Crystal & Symmetry & Case & Theory & Volume per atom [A^3/atom] & observed \\
\hline
CuAlSe$_{2}$ & R-3m & - & PBEsol & 21.7 & CuAlSe2 (I-42d): volume 21.54 Å³/atom (diffraction) \\
zinc-blende GaN & F-43m & - & GFN1-xTB (tight binding) & 12.9 & GaN (P63mc): volume 11.52 Å³/atom (diffraction) \\
YHg & Pm-3m & - & LDA & 23.8 & volume 24.96 Å³/atom (diffraction) \\
Rb$_{2}$PdC$_{2}$ & P-3m1 & - & PBEsol & 25.8 & volume 26.30 Å³/atom (diffraction) \\
hcp La & P6$_{3}$/mmc & - & PBE & 37.7 & La (Fm-3m): volume 37.03 Å³/atom (diffraction) \\
Cu3Au-type PtCu$_{3}$ & - & - & PET-OMAD-S (machine-learned potential) & 12.3 & - \\
zinc-blende BN & - & -2% biaxial strain in the (001) plane & non-SCC DFTB (tight binding) & 6.1 & unstrained BN (F-43m): volume 5.91 Å³/atom (diffraction) \\
B32 LiZn & - & - & r2SCAN & 14.2 & volume 15.14 Å³/atom (diffraction) \\